α-Sm (R-3m): theory against experiment

Lattice constant a
- calculated, rev-vdW-DF2: 3.603 Å
- calculated, r2SCAN0: 3.729 Å
- calculated, SCAN: 3.625 Å
- calculated, r2SCAN meta-GGA: 3.68 Å
- calculated, DFT-LDA: 3.521 Å
- calculated, DFT (PBEsol): 3.581 Å
- calculated, AM05: 3.595 Å
- calculated, vdW-DF-cx: 3.581 Å
- calculated, PBE0: 3.716 Å
- calculated, HSE06 hybrid DFT: 3.709 Å
- calculated, DFT (PBE): 3.659 Å
- calculated, revTPSS: 3.603 Å
- calculated, r2SCAN+D3: 3.649 Å
- calculated, B3LYP: 3.719 Å
- lab: 3.628 Å (Sm type, 298 K)

Debye temperature
- calculated, DFT-LDA: 182 K
- calculated, vdW-DF-cx: 183 K
- calculated, r2SCAN meta-GGA: 175 K
- calculated, rVV10: 181 K
- calculated, vdW-DF3-opt2: 181 K
- calculated, r2SCAN+rVV10: 177 K
- calculated, MS2: 183 K
- calculated, revTPSS: 183 K
- calculated, OFR2: 179 K
- calculated, DFT (PBEsol): 183 K
- calculated, RPBE: 176 K
- calculated, DFT (PBE): 179 K
- calculated, revPBE: 177 K
- calculated, LAK: 180 K
- lab: 169 K (low-temperature limit)
- lab: 147 K (calorimetric)

Shear modulus
- calculated, r2SCAN meta-GGA: 22 GPa
- lab: 19.5 GPa (CRC handbook value)
- lab: 19.9 GPa (polycrystal, 300 K)

Volume
- calculated, PBE0: 35.54 Å³/atom
- calculated, RPBE: 35.51 Å³/atom
- calculated, r2SCAN+D3: 33.6 Å³/atom
- calculated, DFT-LDA: 30.29 Å³/atom
- calculated, DFT (PBE): 33.95 Å³/atom
- calculated, DFT (PBEsol): 31.84 Å³/atom
- calculated, PBE+D3: 32.25 Å³/atom
- calculated, revPBE+D3: 32.06 Å³/atom
- calculated, HSE06 hybrid DFT: 35.25 Å³/atom
- calculated, r2SCAN0: 35.92 Å³/atom
- calculated, r2SCAN meta-GGA: 34.46 Å³/atom
- calculated, MS2: 32 Å³/atom
- calculated, OFR2: 32.96 Å³/atom
- calculated, AM05: 32.26 Å³/atom
- lab: 33.12 Å³/atom (diffraction)

Lattice constant c
- calculated, r2SCAN+D3: 26.22 Å
- calculated, LAK: 27.11 Å
- calculated, PBE0: 26.74 Å
- calculated, rVV10: 26.42 Å
- calculated, r2SCANh: 26.67 Å
- calculated, PBE+D3: 25.91 Å
- calculated, r2SCAN+D4: 26.36 Å
- calculated, HSE06 hybrid DFT: 26.64 Å
- calculated, r2SCAN meta-GGA: 26.45 Å
- calculated, B3LYP: 26.63 Å
- calculated, RPBE: 26.74 Å
- calculated, DFT-LDA: 25.39 Å
- calculated, DFT (PBEsol): 25.8 Å
- calculated, DFT (PBE): 26.35 Å
- lab: 26.2 Å (hexagonal axes, X-ray diffraction)
- lab: 26.207 Å (α, 298 K)

Longitudinal speed of sound
- calculated, DFT-LDA: 3.03 km/s
- calculated, MS2: 3.02 km/s
- calculated, rev-vdW-DF2: 3.03 km/s
- calculated, vdW-DF3-opt2: 3.04 km/s
- calculated, revPBE: 2.99 km/s
- calculated, DFT (PBE): 3.02 km/s
- calculated, revPBE+D3: 3.03 km/s
- calculated, vdW-DF-cx: 3.03 km/s
- calculated, revTPSS: 3.03 km/s
- calculated, optB86b-vdW: 3.04 km/s
- calculated, DFT (PBEsol): 3.03 km/s
- calculated, LAK: 3.13 km/s
- calculated, r2SCAN meta-GGA: 2.94 km/s
- calculated, vdW-DF2: 3.05 km/s
- lab: 2.875 km/s (293 K)
- lab: 2.89 km/s

Young's modulus
- calculated, r2SCAN meta-GGA: 55 GPa
- lab: 49.7 GPa (CRC handbook value)
- lab: 50 GPa (rhombohedral)
- lab: 49.8 GPa (polycrystal, 300 K)

Density
- calculated, optB86b-vdW: 7.71 g/cm³
- calculated, r2SCAN meta-GGA: 7.25 g/cm³
- calculated, rev-vdW-DF2: 7.69 g/cm³
- lab: 7.52 g/cm³ (α, rhombohedral)

Bulk modulus
- calculated, r2SCAN meta-GGA: 33 GPa
- lab: 38 GPa (293 K, adiabatic)
- lab: 39.4 GPa

Transverse speed of sound
- calculated, BLYP: 1.7 km/s
- calculated, DFT (PBEsol): 1.76 km/s
- calculated, vdW-DF-cx: 1.76 km/s
- calculated, r2SCAN+D4: 1.74 km/s
- calculated, revPBE: 1.76 km/s
- calculated, DFT-LDA: 1.72 km/s
- calculated, r2SCAN meta-GGA: 1.74 km/s
- calculated, revPBE+D3: 1.79 km/s
- calculated, MS2: 1.77 km/s
- calculated, SCAN: 1.66 km/s
- calculated, DFT (PBE): 1.76 km/s
- calculated, optB86b-vdW: 1.75 km/s
- calculated, vdW-DF2: 1.73 km/s
- calculated, r2SCAN+D3: 1.74 km/s
- lab: 1.64 km/s
- lab: 1.618 km/s (293 K)